Computed values

trigonal ordered PbHg2S0.5Se2.5 (P3m1, #156) by r2SCAN+rVV10 -> formation energy -0.27 eV per atom
monoclinic C2CuN2Se2 (C2/m, #12), at 0.5 GPa by HSE03 (remark: doubtful) -> net magnetic moment 0.14 μB per atom
hexagonal Co3Ti3GeSi2 (P-6, #174) by DFT-r2SCAN -> lattice constant a 6.037 Å, lattice constant c 3.695 Å, density 6.396 g/cm³, mean distance to the nearest neighbour 2.404 Å, shortest distance from Si to its first shell of neighbours 2.313 Å, longest distance from Si to its first shell of neighbours 2.602 Å
zircon-type USiO4 by DFT-PBEsol -> volume 12.6 Å³ per atom [measured: volume = 12.77 Å³/atom (diffraction)]
orthorhombic BiBa2KO5 (Immm, #71), biaxially strained by -0.5% in the (010) plane by DFT-HSE06 -> lattice constant a 4.250 Å, lattice constant b 6.508 Å, lattice constant c 12.08 Å, density 5.992 g/cm³, mean distance to the nearest neighbour 2.324 Å, shortest distance from Bi to its first shell of neighbours 2.093 Å
tetragonal AlHgZr2 (P4/mmm, #123) by DFT (LDA) (remark: without LO-TO splitting) -> highest zone-center phonon frequency 326 cm⁻¹
orthorhombic Tl2GeClBr3 (Immm, #71) by rSCAN (remark: doubtful) -> extinction coefficient at 589 nm 0.205, refractive index at 193 nm 1.338
hexagonal Cu2ZrSb (P6_3/mmc, #194) by DFT-r2SCAN -> density of states within about 0.2 eV of the Fermi level 0.548 states/eV per atom
tetragonal Pb4Cu2VZr (P4mm, #99) by DFT-HSE06 -> volume 21.5 Å³ per atom
hexagonal NiCoFe2 (P-6m2, #187) by MACE-MPA-0 (machine-learned potential) -> volume 11.6 Å³ per atom
rhombohedral LaSiO (R-3m, #166) by DFT-PBEsol -> hole mass (harmonic mean over directions) 1.400 m_e
NiWO4 (P2/c), spins 90° spiral by PBEsol+U -> largest spin moment on one atom 1.799 μB, energy relative to the parallel start -2.952 meV per Ni atom [measured: NiWO4 (P2/c): ordered moment = 2.25 μB (for Ni, by neutron diffraction, on a single crystal)]
monoclinic CuNaH2S2 (Pm, #6) by DFT-r2SCAN -> calculated smallest direct gap 1.954 eV
monoclinic NbAlO4, +4.5% [100]/[010] shear strain by PBEsol+DMFT -> largest lasting moment of a d shell in the paramagnet 0.000 μB, largest instantaneous moment of a d shell 1.372 μB
orthorhombic LuGeSi (Cmcm, #63), at the lattice parameters of YGeSi by MACE-MPA-0 (machine-learned potential) -> bulk modulus 59 GPa
Cd2SiGeP3Sb (P1) by DFT-PBEsol -> volume 23.4 Å³ per atom
orthorhombic CuSiO3 (Pmma, #51) by mBEEF (remark: not the ground state; doubtful) -> hole mass (harmonic mean over directions) 2.175 m_e
CoPd2AuIn2 (P-4m2) by DFT-r2SCAN -> formation energy -0.21 eV per atom
orthorhombic CuMn5Ge2 (Amm2, #38) by DFT-r2SCAN -> density of states within about 0.2 eV of the Fermi level 0.705 states/eV per atom, spin polarisation near the Fermi level -42.58 %, largest spin moment on one atom 3.777 μB
FeGaAl (I4mm), at 2 GPa by DFT-HSE06 -> volume 12.3 Å³ per atom
Na3AuS2 (R32) by SG4 -> mean electron effective mass 0.55 electron masses
tetragonal AlW6Nb (P4/mmm, #123), biaxially strained by +0.8% in the (001) plane by CHGNet 0.3.0 (machine-learned potential) -> energy relative to the unstrained cell 0.875 meV/atom, mean in-plane stress, positive in tension 1.058 GPa
cubic V (Im-3m, #229), ε = +2.25% along [111], all other strain components zero by rSCAN -> density of states within about 0.2 eV of the Fermi level 1.705 states/eV per atom, mean Fermi velocity 4.021 10⁵ m/s
MoWCoNi2Si4 (C2), C2 order with 100% unlike pairs by DFT-HSE06 -> calculated band gap 0.00 eV
tetragonal BaSr2BN3 (P4/mmm, #123) by BEEF-vdW -> formation energy -0.90 eV per atom
orthorhombic SnCdZn2Co2 (Amm2, #38) by DFT-r2SCAN -> volume 16.7 Å³ per atom
cubic Ni2Lu2O7 (Fd-3m, #227) by DFT-HSE06 -> formation energy -2.08 eV per atom
CoNi2 (P-3m1) by DFT-r2SCAN -> density of states within about 0.2 eV of the Fermi level 1.017 states/eV per atom, mean Fermi velocity 3.538 10⁵ m/s, spin polarisation near the Fermi level -74.16 %, largest spin moment on one atom 2.023 μB
tetragonal Al5Fe3 (P4/mmm, #123) by rMS-RPBEl -> formation energy -0.33 eV per atom
orthorhombic CdPbSe2 (Pmmn, #59) by DFT-HSE06 -> calculated band gap 0.87 eV
rhombohedral CaSiF6 (R-3, #148), +2% uniaxial deformation along [0001] by SevenNet-l3i5+D3(BJ) (machine-learned potential) (remark: doubtful: this method may have relaxed the cell to another structure than the given one) -> energy relative to the unstrained cell 10.60 meV/atom, uniaxial stress, positive in tension 1.024 GPa
trigonal Sn4TaS7Se3 (P3m1, #156) by MS0 -> density of states within about 0.4 eV of the Fermi level 0.156 states/eV per atom